## gas-phase DI channel e⁻ + ZnH(NH2) → 2e⁻ + Zn(NH2)⁺ + H
PBE0-D3(BJ)//ωB97X-D3(BJ) results
remark: not checked against measurements
thermochemical reaction threshold ΔE(0 K): 11.34 eV

## cubic molybdenum (space group No. 229), free-standing 3.94 nm thick (100) film, thickness 25 ML, temperature 300 K, current direction [001], resolved by atomic-sphere weights
r2SCAN results
fraction of the ballistic conductance carried by layer 13 from the top: 3.5 %

## amorphous InGaZnO_x (In/Ga/Zn molar ratio 4/2/3), O atom (bonded to 2 In and 2 Ga; 3.69 Å from the defect) at interstitial H (charge +1; as a hydroxyl; nearest metals Zn at 2.3 Å, Zn at 2.6 Å, Zn at 2.7 Å, In at 2.8 Å and In at 2.8 Å)
LAK on r²SCAN geometries results
remark: such values missed their lab check; a learned potential made the glass
NQCC C_Q for ¹⁷O: 2.31 MHz

## the reaction Ru(Me-amd)* + O* → Ru(CH3NC(CH3)NCH2)* + OH* on Ru(0001), Me-amd: N,N'-dimethylacetamidinate
r²SCAN+rVV10//rev-vdW-DF2 results
remark: this method puts whole depositions too far uphill
surface reaction energy ΔE, each adsorbate in its own cell: 0.34 eV

## gaseous InMe3, name: trimethylindium (TMIn)
ωB97M-V//ωB97X-D3(BJ) results
root-mean-square (RMS) radius of the orbital occupied by the extra electron in the geometry-optimized anion: 2.4 angstrom

## gaseous FeH(CO), name: carbonylhydridoiron
ωB97X-D3(BJ) results
charge on the Fe atom from Hirshfeld population analysis (HPA): 0.27 e
charge on the H atom from Hirshfeld population analysis (HPA): -0.21 e
Hirshfeld charge on the CO ligand: -0.06 e
Hirshfeld spin population on the Fe atom: 3.20
Hirshfeld spin population on the H atom: -0.02
Hirshfeld fragment spin population ρ_spin of the carbonyl ligand: -0.18

## non-crystalline InGaZnO4 formed by cooling at 3 kelvin per picosecond, In atom (neighbours O at 2.16, 2.16, 2.24 and 2.32 Å; nearest metal Zn at 3.29 Å; 1.96 Å from the defect) with the most spin in its sphere at an O vacancy (charge +1; the missing O was bonded to 1 In, 1 Ga and 1 Zn; nearest metals In at 2.0 Å, Zn at 2.0 Å, Ga at 2.6 Å, Ga at 3.2 Å and In at 3.8 Å)
LAK on r²SCAN geometries results
remark: not checked against measurements; a learned potential made the glass; it may ionize in a larger cell; the isotropic part lacks core polarization; this form is never the stable one in HSE06
A_iso(¹¹⁵In): 5217 MHz
smallest-magnitude eigenvalue of the In-115 hyperfine matrix: 5137 MHz
principal value of A(¹¹⁵In) with the second-largest magnitude: 5138 MHz
¹¹⁵In hyperfine interaction along the principal axis of strongest coupling: 5376 MHz

## reaction Al(Me-amd)(CH3)* → Al(CH3)* + Me-amd* on Al-terminated θ-CuAl2(001), Me-amd: N,N'-dimethylacetamidinate
optB88-vdW//rev-vdW-DF2 results
remark: the same calculation in rev-vdW-DF2 missed its lab check
Ea from the adsorbed reactant: 0.59 eV

## clean RuAl(110), B atom (bonded to 3 Cl) of intact adsorbed BCl3, coverage = 1.00/nm2
r²SCAN+rVV10 results
remark: at best metastable, as a reacted form is lower
smallest bond length d(B–Cl): 1.73 angstrom
distance from B to its farthest bonded Cl neighbor: 1.75 angstrom
vertical offset Δz from the highest non-H atom of the pre-adsorption surface: 3.5 angstrom

## pristine W(110), Cl atom (in Cl2Mo; bonded to Mo, and to W of the surface; one of 2 alike) of reacted MoOCl4 (split into Cl2Mo (on W), O (on W) and 2 × Cl (on W)), coverage = 0.88/nm2
PBEsol ΔSCF on r²SCAN+rVV10 geometries results
remark: its lab check passed, but had no case like this; other products may be lower
Cl 2p3/2 core-level binding energy relative to EF (calibrated against one experimental peak): 199.03 eV

## gaseous SOBr, name: bromooxosulfur
r²SCAN-D4//ωB97X-D3(BJ) results
remark: not checked against measurements; a ground state's spin is unsure
AEA: 1.96 eV
VDE of the anion: 3.71 eV

## baddeleyite (zirconium dioxide), O-site S (S(O)), O site, CN = 3 (Zr), d_avg = 2.09 Å, M = 1 μB (q = +5), 0 μB (q = +4), metastable at q = +4
r2SCAN results
remark: it has rearranged away from the named sites; one charge is never the lowest (negative U); an unsure charge correction; one charge would lose its carrier to a band; such energies were too low in their lab check
photon energy of vertical emission on electron capture at charge +5, if radiative: 3.14 eV

## the gas-phase dissociation AlHPh⁺ → AlPh + H⁺
ωB97M-V//ωB97X-D3(BJ) results
remark: not checked against measurements
0 K dissociation energy: 8.96 eV

## quartz (silicon dioxide) (space group No. 154), P–N defect pair (P(Si)–N(O)), most favourable atomic arrangement for each defect charge
HSE06 results
remark: the supercell may bias an open shell's anisotropy; not checked against measurements
biaxial strain coefficient of the formation energy ((001) plane, tensile strain positive) in charge state +1, Fermi energy at the valence-band maximum: 42 meV/%
strain derivative of the defect formation energy for uniaxial stress along [100] (tensile strain positive), charge state +1, EF at the VBM, minimum over defect orientations: 5 meV/%
strain coefficient of the formation energy (tension positive) for uniaxial loading along [100] with free lateral relaxation, most positive over orientations, charge +1, Fermi level at EV: 37 meV/%

## a-Ga2O3, O atom (neighbours Ga at 1.84 Å (which has 4 O), Ga at 1.87 Å (4 O), Ga at 2.01 Å (5 O)), quenched structure 4, no defects, broadening of 1 eV, energy axis shifted so the ZnO peak matches experiment
r²SCAN with a full core hole results
remark: such values missed their lab check; a learned potential made the glass
O K-edge XANES onset energy at σ = 0.25 Mb: 532.71 eV
centroid energy of the O K-edge absorption spectrum between 528 and 548 eV: 539.20 eV
O K-edge XANES peak energy (peak 1 of 3): 534.2 eV
photon energy of O K-edge absorption peak 2 of 3: 539.1 eV
O K-edge absorption peak energy (3rd of 3 peaks): 546.0 eV

## (2×1) phase of Cl-covered Si(001), reaction SiH3(g) + Cl* → SiH3Cl(g) (abstraction by a radical) at a surface Si atom, surface supercell of 2.36 nm²
r²SCAN+rVV10 results
zero-point energy correction to the activation energy from the adsorbed state: 0.01 eV
zero-point vibrational energy (ZPVE) correction to the TS energy, relative to the separated reactants: 0.03 eV
ΔE_ZPE of adsorption, prior to reaction: 0.02 eV
zero-point energy correction to the reaction energy from the separated reactants to the separated products: 0.09 eV

## AlN(10-10), with one NH2 on each top Al and one H on each top N, surface N atom (bonded to Al, and to W of the adsorbate; accepting an H bond from N; level with the adsorbate-free surface's top heavy atom) beside the adsorbed product of the step N-H* + WF6 → N-WF5* + HF, coverage 1.08 per nm²
PBEsol ΔSCF on r²SCAN+rVV10 geometries results
remark: its lab check passed, but had no case like this; the product may have lower forms
N 1s BE (vs. E_vac of the adsorbate-free surface, one-point calibration to experiment): 400.63 eV
N 1s core-level shift with respect to the substrate line: -0.32 eV

## gaseous ZnCl(dmp), name: chloro(3-dimethylaminopropyl)zinc
binary-encounter-Bethe (BEB) theory on Hartree-Fock orbitals with an ωB97M-V threshold results
remark: not checked against measurements
total electron-impact ionization cross section Q_ion(10 eV): 0.197 Å²
total electron-impact ionization cross section Q_ion(12 eV): 0.761 Å²
total electron-impact ionization cross section Q_ion(15 eV): 2.65 Å²
total electron-impact ionization cross section Q_ion(20 eV): 6.89 Å²
total electron-impact ionization cross section Q_ion(30 eV): 13.4 Å²
total electron-impact ionization cross section Q_ion(50 eV): 19.1 Å²

## Ge–Re pair (neutral atoms, isolated), lowest electronic state identified
scalar-relativistic r²SCAN results
energy of the next electron configuration found above the lowest at 0.35 Å separation: 0.42 eV
energy of the next electron configuration found above the lowest at 0.4 Å separation: 0.09 eV
energy of the next electron configuration found above the lowest at 0.45 Å separation: 0.27 eV
energy of the next electron configuration found above the lowest at 0.5 Å separation: 0.98 eV
energy of the next electron configuration found above the lowest at 1.2 Å separation: 0.29 eV
energy of the next electron configuration found above the lowest at 1.3 Å separation: 0.04 eV

## the gas-phase reaction MoH2Cp2 + Si(OH)(OSiH3)3 → MoHCp2(OH) + SiH(OSiH3)3, second reactant: a molecular model of a lone silanol; surface modeled: silica
ωB97X-D3(BJ) results
Mo-O bond length in the first product (bond formed by the reaction): 2.04 angstrom
Mayer bond order of the new Mo-O bond in the first product: 0.85
first product's Hirshfeld charge on molybdenum: 0.49 e
newly formed Si–H bond distance in product 2: 1.47 angstrom
Mayer bond order of the new Si-H bond in the second product: 0.97
Hirshfeld partial charge on Si at the reaction center of the second product: 0.56 e

## gaseous AlH(NHMe)⁺, singlet, cation of: hydrido(methylamido)aluminium
ωB97X-D3(BJ) results
Al–H distance (center to ligand): 1.544 angstrom
aluminum–nitrogen distance: 1.710 angstrom
H–Al–N valence angle: 178 °

## amorphous In-Ga-O with In:Ga = 1:1, In atom (bonded to 6 O at 2.07 to 2.27 Å), defect-free, melt-quenched sample 2
r²SCAN with semicore states results
remark: such values missed their lab check, which had only other elements; a learned potential made the glass
nuclear quadrupole interaction constant C_Q(¹¹⁵In): -209 MHz

## reaction of the silicon oxynitride model cluster SiF3-OSi(NH2)3 with aqueous HF2⁻ to break the Si–O bond, explicit solvation by 3 further H2O, 1 mol dm⁻³ etchant, by an associative mechanism
PBE0-D3(BJ)/SMD//B3LYP-D4 results
remark: this method missed its lab check
free energy of the pre-reaction complex with respect to the isolated reactants at 25 °C: 20.8 kJ mol⁻¹
Gibbs energy change from the separated reactants to the first intermediate (adduct) at 25 °C: -29.5 kJ mol⁻¹
ΔG of TS2 vs. separated reactants (Si–F formation, 25 °C): 5.4 kJ mol⁻¹
ΔG of the second intermediate vs. separated reactants (adduct, 25 °C): -27.5 kJ mol⁻¹
ΔG(TS3, 3 H transfers) vs. separated reactants at 25 °C: -7.3 kJ mol⁻¹
free energy of adduct intermediate IM3 with respect to the isolated reactants at 25 °C: -33.3 kJ mol⁻¹

## substitutional B–Sc pair on Al sites at the 180° (21-30) domain wall of wurtzite AlN, IDB*-type boundary kinked every 2½ cells, advancing by displacement of its kinks, defect in the 0 charge state occupying (0.333, 0.667, 0) and (-0.333, 0.333, -0.5) of the non-polar parent structure's cell, 82 Å² of wall per defect
r²SCAN+rVV10 results
minimum Sc bond length in the lower-energy domain: 2.03 angstrom
QTAIM (Bader) net charge of Sc in its favored domain: 1.89 e

## gas-phase dissociative ionization e⁻ + InHMe → InMe⁺ + H + 2 e⁻
PBE0-D3(BJ)//ωB97X-D3(BJ) results
remark: not checked against measurements
thermochemical reaction threshold ΔE(0 K): 8.67 eV

## A15 trimolybdenum silicide (space group No. 223)
rev-vdW-DF2 results
cell volume per atom: 14.6 Å³/atom
observed: volume = 14.61 Å³/atom (diffraction)

## monoclinic HfO2 (space group P21/c), Ti on Hf's site, charge -1, spin 1/2, about C1 symmetry
HSE06 results
total spin-up minus spin-down population of the Hf atoms: 0.02 electrons
total spin-up minus spin-down population of the O atoms: 0.08 electrons
total spin-up minus spin-down population of the Ti atoms: 0.91 electrons

## Ti_Pt in PtSi(011) (Si-terminated, site depth 1.0 Å), lattice parameters b < a < c
RPBE on rescaled rev-vdW-DF2 geometries results
remark: the same calculation in rev-vdW-DF2 missed its lab check on pure metals
Ti_Pt defect formation energy with chemical potentials from solid Ti and solid Pt: 0.70 eV
ΔE_seg (this site minus the equivalent site at 4.0 Å depth): 0.34 eV

## cubic titanium mononitride (space group No. 225), under (111)[-1-12] shear, all other stress components relaxed
RPBE results
remark: past the first instability in r2SCAN
true stress in shear at 17.5% strain: 24.5 GPa
true stress in shear at 21% strain: 25.9 GPa
true stress in shear at 24.5% strain: 26.0 GPa
true stress in shear at 28% strain: 25.1 GPa

## hexagonal PtPb, (11-20) single crystal, transport along [0001], fully diffuse surface scattering (p = 0)
r²SCAN + a Boltzmann size-effect model results
remark: not checked against measurements; its bulk resistivity comes from a calculation that missed its lab check
thin-film resistivity at 295 K and 5 nm thickness: 51.1 uOhm cm
thin-film resistivity at 295 K and 10 nm thickness: 39.1 uOhm cm
thin-film resistivity at 295 K and 20 nm thickness: 32.8 uOhm cm

## cubic zirconium mononitride (space group No. 225), F trapped at a vacancy of N, F coordinated by 6 Zr, vacancy formation energy included, F from HF releasing H2, removed N referenced to elemental N
RPBE on rescaled r²SCAN geometries results
remark: not checked against measurements
energy of solution ΔE_sol (ZPE not included): 2.75 eV
energy of dissolution (r2SCAN ZPVE included): 2.68 eV

## gaseous Mo(NtBu)(OH)⁻, triplet, anion of: (tert-butylimido)(hydroxo)molybdenum
B2GP-PLYP-D3(BJ)//ωB97X-D3(BJ) results
remark: the singlet is spin-contaminated, so the true gap is probably about twice this; spin-contaminated
Eel(S = 0) − Eel(S = 1): 0.27 eV